DFT results

Crystal & Space group & System & Functional & Remark & Result & observed \\
\hline
CuCl2 & Pnnm & -2% biaxial strain in the (010) plane & rev-vdW-DF2 & - & DOS within ~0.2 eV of E_F 0.451 states/eV per atom; spin polarisation in the vicinity of the Fermi level -9.23 %; maximum atom-resolved spin moment 0.417 μ_B; strain energy 4.030 meV atom⁻¹; average in-plane stress (tensile positive) -1.223 GPa & CuCl2 (C2/m): ordered moment = 0.5 μB (for Cu, at 2 K, by neutron diffraction, on a powder) \\
Bi1 I6 Sb1 & - & 2D form, uniaxial strain ε_xx = +2%, x ∥ shortest lattice vector & DFT (LDA) & doubtful & orientationally averaged effective hole mass (harmonic average) 3.016 m_0 & - \\
ordered Hf0.5Zr0.5N & P-6m2, no. 187 & uniaxial strain ∥ [0001]: -3%, transverse dimensions constant & DFT-r2SCAN & - & average nearest-neighbor distance 2.247 Å; shortest bond length from N to its first coordination sphere 2.236 Å; distance from nitrogen to the furthest atom in its first coordination sphere 2.269 Å & - \\
C54 titanium disilicide & Fddd, no. 70 & at 4.5 gigapascals & PW91 & - & volume per atom 13.8 Å³ per atom & TiSi2 (Fddd) at ambient pressure: volume = 14.14 Å³/atom (diffraction) \\
GaAlPSb & Pmm2 & +6.75% shear strain between [010] and [001] & PET-OMAD-S (machine-learned potential) & - & strain energy 14.50 meV atom⁻¹; shear stress σ_s 2.805 GPa & - \\
Ge2 Mn3 Ni3 & Amm2, no. 38 & - & PET-OMat-S (machine-learned potential) & - & ΔH_f -0.14 eV/atom & - \\
K2 Nb1 O6 Ta1 & Pm, no. 6 & - & DFT-PBEsol & - & volume per atom 12.7 Å³ per atom & - \\
Ga1 In1 Se3 & R32, no. 155 & - & DFT (LDA) & - & lowest zone-center optical phonon frequency (negative if imaginary) 46.91 cm⁻¹ & - \\
ordered Sn0.5Ge0.5O & P4mm, no. 99 & - & LAK & doubtful: it includes the strain energy of another functional's geometry & ΔH_f -1.28 eV/atom & - \\
Ag3 Au1 Sn4 & Pmma, no. 51 & - & vdW-DF-cx & - & DOS within ~0.4 eV of E_F 0.361 states/eV per atom & - \\
Fe2 Mo2 Nb1 Sc1 & Imm2, no. 44 & uniaxial strain ∥ [010]: +1%, transverse dimensions constant & DFT-PBEsol & - & calculated electronic band gap 0.00 eV & - \\
Mo1 Se6 Sn1 Ti1 & Cm, no. 8 & using the SnTiMoS6 cell parameters & DFT (LDA) & doubtful & DOS within ~0.2 eV of E_F 0.424 states/eV per atom & - \\
Br1 Ga2 P1 & R3m, no. 160 & - & PBE0@PBE & - & calculated electronic band gap 2.53 eV & - \\
CuAu-I ordered Ga0.5In0.5As & - & at 1.5 gigapascals & DFT-r2SCAN & - & cell length a 4.123 Å; c 5.880 Å; crystal density 5.556 g cm⁻³; average nearest-neighbor distance 2.499 Å & - \\
ordered Sn0.125Ge0.875 & Pmm2, no. 25 & - & DFT-PBE & - & volume per atom 25.7 Å³ per atom & - \\
tetragonal perovskite strontium stannate & - & - & SevenNet-l3i5 (machine-learned potential) & - & total-energy difference E − E_Pnma 11.18 meV atom⁻¹ & - \\